Computed values

formula  symmetry  method  result  measured
rhombohedral CuF₃  R3̄c, rhombohedral  DFT-r2SCAN  theoretical minimum direct band gap 1.88 eV  -
monoclinic Li₂PtO₃  C2/m, monoclinic  DFT-HSE06  theoretical minimum direct band gap 3.83 eV  band gap = 2.3 eV (UV-visible reflectance)
trigonal La₃Mg₂NbO₉  P3̄m1, trigonal  DFT-HSE06  theoretical minimum direct band gap 4.46 eV  -
monoclinic Si₂O₃S  C2, monoclinic  DFT-HSE06  theoretical minimum direct band gap 6.06 eV  -
monoclinic Lu₂MgHfO₆  P2₁/c, monoclinic  r²SCANh  theoretical minimum direct band gap 6.69 eV; density 9.19 g/cc  -
cubic Mg₃B₂N₄  I2₁3, cubic  DFT-HSE06  theoretical minimum direct band gap 4.96 eV  -
tetragonal BaHI  P4/nmm, tetragonal  DFT-HSE06  theoretical minimum direct band gap 3.67 eV  -
cubic ordered FrI₀.₂₅Br₀.₇₅  Im3̄m, cubic  DFT-HSE06  theoretical minimum direct band gap 4.78 eV  -
CdPtF6  R-3  DFT-HSE06  theoretical minimum direct band gap 4.45 eV  -
monoclinic Cs₃BiF₆  P2₁/c, monoclinic  DFT-HSE06  theoretical minimum direct band gap 6.37 eV  -
Na2Ti3Cl8  R-3m  DFT-r2SCAN  theoretical minimum direct band gap 0.92 eV  -
monoclinic CsLa₂CuSe₆  C2/m, monoclinic  DFT-HSE06  theoretical minimum direct band gap 0.89 eV  -